{"compound": "La4Os6O19", "space_group": "I23", "method": "DFT (r2SCAN)", "C*_ab": 13, "lightness index L*": 49, "a*": 2, "colour coordinate b*": -13, "flat-surface absorptance averaged over the solar spectrum [%]": 76, "visible light transmittance of a film 10 nm thick [%]": 83}
{"compound": "Lu2Si2O7", "space_group": "No. 12", "measured": "optical gap 7.15 eV (10 K, exciton peak in synchrotron VUV luminescence excitation)", "method": "hybrid DFT (HSE06)", "calculated direct band gap [eV]": 6.54, "calculated band gap with SOC [eV]": 6.53}
{"compound": "URbSbO6", "space_group": "No. 76", "method": "hybrid DFT (HSE06)", "calculated electronic band gap [eV]": 3.51}
{"compound": "CuSi2P3", "space_group": "Cmc21", "system": "(310) surface", "method": "DFT (r2SCAN)", "surface energy σ [J m⁻²]": 1.00}
{"compound": "Ba2InSbSe5", "space_group": "Cmc21", "measured": "volume 29.56 Å³/atom (153 K, diffraction)", "method": "r2SCAN+rVV10", "mean atomic volume [Å^3/atom]": 29.9}
{"compound": "TcNb9Hf2", "space_group": "No. 123", "method": "a learned potential, on a structure that the potential relaxed and DFT didn't", "V_MLIP (MLIP-relaxed geometry, not DFT-relaxed) [Å^3/atom]": 18.06, "MLFF formation energy E_form of the MLFF-optimised structure without DFT re-optimisation [eV/atom]": -0.067, "ΔE_MLIP vs. competing phases (MLIP-relaxed, not DFT-relaxed) [meV/atom]": 21}
{"compound": "ZrSn2O6", "space_group": "Cmmm", "method": "DFT (r2SCAN)", "mass density [g/cm³]": 6.33, "energy above the lowest-energy combination of other phases [meV/atom]": 27, "atomization energy per atom [eV/atom]": 5.72}
{"compound": "B4O3N2", "space_group": "No. 11", "method": "DD-RSH-CAM", "calculated electronic band gap [eV]": 8.16}